DFT results

Crystal; Space group; Case; expt.; Theory; Volume per atom [Å³/atom]
MgHgS2; R3m; -; -; r²SCAN; 24.3
ZrGeO₄; No. 12; -; ZrGeO4 (I41/a): volume 10.41 Å³/atom (diffraction); r²SCAN; 13.0
theta-Al2O3; C2/m; +1% uniaxial strain along [010]; unstrained Al2O3 (C2/m): volume 9.37 Å³/atom (diffraction); PET-OMAD-S (machine-learned potential); 9.5
SnZrBa₂O₆; No. 225; -; -; SCAN; 14.4
WSnS₅; No. 107; -; -; PET-OMAD-S (machine-learned potential); 29.4
MoW₃; No. 10; -; -; PET-OMAD-S (machine-learned potential); 15.6
ZnCdMg₂S₄; No. 121; ε_biax = -2.4% in the (001) plane; -; LDA; 21.5
CdZn2Te3; C2221; -; -; r²SCAN; 30.6